formula & space group & system & theory & remark & result & expt. \\
\hline
TiPt2S2Se4 & P3m1 & - & PBE+D3(BJ) & - & electronic DOS in a window of about ±0.4 eV centered on the Fermi energy 0.296 states/eV per atom & - \\
V2FeCo5N2 & Fmmm & - & GGA-PBEsol & - & Co–neighbour distance averaged over the 2 closest atoms 2.123 Å & - \\
LaScSb & I4/mmm & neutral V_Sb, 30-atom host supercell, chemical potentials taken from the elemental phases & r²SCAN & doubtful: it includes the strain energy of another functional's geometry & E_f 4.47 eV & - \\
3R-NbSe₂ & R3m & free-standing 2D crystal, N = 2 layers & GGA-PBE & - & electronic DOS in a window of about ±0.2 eV centered on the Fermi energy 0.868 states/eV per atom & - \\
MgO & - & (110) face, 13.5-Å-thick slab & GGA-PBE & - & conduction band minimum below the vacuum level 2.56 eV & MgO (Fm-3m): electron affinity = 1 eV \\
W2Ag & Fmmm & (001) surface, 13.9 Å film & EAM (force field) & - & E_surf 3.07 J/m² & - \\
BN & P6̄m2 & - & GGA-PBE & - & calculated band gap 4.31 eV & optical gap = 6.04 eV (deep-UV cryogenic micro-photoluminescence of the exciton) \\
orthorhombic YNiO₃ perovskite & - & - & RPBE & doubtful: it includes the strain energy of another functional's geometry & heat of formation -2.03 eV atom⁻¹ & - \\
rutile VO2 & P42/mnm & - & HSE03 & - & largest on-site spin moment 0.844 μB & - \\
Pt₃NiAl₄ & R3 & -0.5% biaxial strain in the (0001) plane ({111} of the parent cubic lattice) & GGA-PBEsol & doubtful & electronic DOS in a window of about ±0.4 eV centered on the Fermi energy 0.191 states/eV per atom & - \\
MgZn₂O₃ & Imm2 & (010) face, 9.7-Å-thick slab & r²SCAN & - & calculated minimum direct energy gap 2.291 eV & MgZn2O3 (alloy, P63mc): band gap = 3.99 eV (film, optical transmission) \\
PbBrI & R3m & sheet, 2 layers & rev-vdW-DF2 & - & energy of cleavage 0.19 J/m² & - \\
GeSi₂O₆ & C2 & Al_Ge, on 1 of 4 sublattice sites & GGA-PBEsol & - & unit cell dimension a 8.770 Å; lattice parameter b 4.944 Å; lattice constant c 5.520 Å; mean distance between the dopant and its 4 nearest neighbours 1.745 Å; ΔV_atom/V_atom 1.625 % & - \\
GaAl₅P₃As₃ & P3m1 & Pb_Al (site 3 of 5), on 1 of 20 sublattice sites & r²SCAN+rVV10 & - & substitution energy 2.73 eV & - \\
TiMn2B6 & R-3m & - & LDA & - & total magnetic moment per atom 0.37 Bohr magnetons per atom & - \\
PdNiGeSi & Pmm2 & (110) surface, 9.4 Å film & r²SCAN & doubtful: it includes the strain energy of another functional's geometry & E_surf 0.75 J/m² & - \\